Sr2BaO3 (space group Immm) by HSE06 -> theoretical band gap 3.91 eV
Al2(C8H22N2)(PO4)2F2 (space group P-1), element: O, site: O4 by the Bethe-Salpeter equation for an X-ray absorption spectrum (on r2SCAN's bands) (remark: at one of O's 4 sites) -> cross-section at the first peak of the O K edge by the Bethe-Salpeter equation 2.67 Mb
Zn9Mg2Ca3 (space group Immm) by r²SCAN -> volume 19.2 Å³ per atom
MgGeO3 (space group P21/c) by HSE06 -> theoretical band gap 4.96 eV [observed: MgGeO3 (Pbca): optical gap 5.68 eV (polycrystal, 295 K, diffuse reflectance)]
Cd2Si2BiAs3 (space group C2) by HSE06 -> energy of formation -0.07 eV per atom
SrGe(BO3)2 (space group R-3) by r2SCAN with independent particles and HSE06's gap, at long wavelengths -> long-wave birefringence by independent particles 0.063, long-wave refractive index by independent particles 1.71
ZnCu3 (space group P-6m2) by r²SCAN -> width of the hyperbolic range of photon energy 0.00 eV, chroma C* 7, lightness L* 90, redness a* -1, yellowness b* 7, least plasma energy over polarisations 8.27 eV
Al3ScC3 (space group P63/mmc) by HSE06 -> volume 11.5 Å³ per atom [observed: volume 11.68 Å³/atom (diffraction)]
Gd2Mo3O12 (space group C2/c) by r2SCAN+U -> shear modulus 33 GPa, Young's modulus 86 GPa
O3-ScNaO2 by r2SCAN, of the electrons alone, at long wavelengths -> birefringence 0.251, refractive index 1.886
Pb5Zr3Ti2O15 (space group Cm) by r2SCANh -> volume 13.7 Å³ per atom
V13RaO18 (space group P1) by r2SCAN+U -> volume 10.9 Å³ per atom